ordered In₁.₅Al₀.₅O₃ (R3) / GW (G0W0@PBEsol) / theoretical band gap: 3.20 eV
zinc metasilicate (Ibam) / PBEsol / mean electron effective mass: 0.46 electron masses
Ca₃Ag₃PAs₂ (P6̄) / PBE+rVV10L / theoretical band gap: 0.00 eV
titanium monosilicide (P4/nmm) / r²SCAN / volume: 15.0 Å³ per atom
ordered Mg₀.₅Zn₀.₅O (R3̄m), -3% isotropic strain within the (0001) plane / BLYP / volume: 9.7 Å³ per atom
alpha-elemental boron, uniaxially strained by -1.5% along [11̄00] / PBEsol / static dielectric constant: 9.7 [lab value: unstrained B (phase not stated): static permittivity = 12 (approximate)]
ordered ZrS₁.₅Se₀.₅ (P3m1) / B3LYP / theoretical smallest direct gap: 2.243 eV
Ru₃PtNi₃Ge₄ (P3m1), ε_biax = -2.25% in the (0001) plane, all other strains zero / PBEsol / mean distance to the nearest neighbour: 2.377 Å / shortest distance from Ge to its first shell of neighbours: 2.264 Å / longest distance from Ge to its first shell of neighbours: 2.766 Å
K₂Ag₂SeTe (P4mm), uniaxial ε_[001] = +2.4%, ε⊥ = 0 / PBEsol / energy relative to the unstrained cell: 1.781 meV/atom / uniaxial stress, positive in tension: 0.855 GPa
LaAl2N3 (P-3m1) / PBEsol / bulk modulus: 171 GPa
Na₆SiTe (Pmmm) / PBEsol / density of states within about 0.2 eV of the Fermi level: 0.266 states/eV per atom
ordered Ge₁.₅Si₁.₅N₄ (P6̄), -1.2% isotropic strain within the (0001) plane / PBEsol / strain normal to the (0001) plane: 0.548 %
Pb₂TiSnO₆ (Pmm2) / SevenNet-l3i5 (machine-learned potential) / volume: 13.8 Å³ per atom
LaLuO3 (P3m1), +1.6% uniaxial strain along [0001], other dimensions held / HSE06@PBE / theoretical band gap: 5.95 eV [lab value: LaLuO3 (Pnma): optical gap = 5.6 eV (at an unstated temperature, on a single crystal)]
V₃Mn₂₀C₆ (Fm3̄m) / PBE / net magnetic moment: 0.50 μB per atom
fluorite cadmium(II) fluoride, -1% isotropic strain within the (111) plane / PW91 / theoretical smallest direct gap: 3.403 eV [lab value: unstrained CdF2 (Fm-3m): smallest direct gap = 8.7 eV]
Ni₃SeO₆ (R3) / r²SCAN (remark: not the ground state; doubtful: it includes the strain energy of another functional's geometry) / formation energy: -0.94 eV per atom
InGa₄P₂Sb₃ (R3m), ε_biax = +1.5% in the (0001) plane, all other strains zero / PET-OMat-S (machine-learned potential) / energy relative to the unstrained cell: 4.757 meV/atom / mean in-plane stress, positive in tension: 1.765 GPa
CoNiGe₂ (Pmn2₁), under +2.25% shear between [001] and [010] / r²SCAN / mean distance to the nearest neighbour: 2.317 Å / shortest distance from Co to its first shell of neighbours: 2.311 Å / longest distance from Co to its first shell of neighbours: 2.899 Å
Na₂CuFeF₆ (P2₁/c) / PBE+U / largest spin moment on one atom: 3.730 μB
Li₂CaVF₈ (I4̄) / r²SCAN / largest spin moment on one atom: 1.030 μB
ordered K₁.₅Li₀.₅O (Pn3̄m), P = 4 GPa / PET-OMat-S (machine-learned potential) / volume: 18.1 Å³ per atom
KLaZr₂O₆ (I4̄2m) / SevenNet-l3i5 (machine-learned potential) / lowest optical phonon at the zone centre (negative if imaginary): -104.0 cm⁻¹
TlSbS₃ (Pnma) / PBE / formation energy: -0.13 eV per atom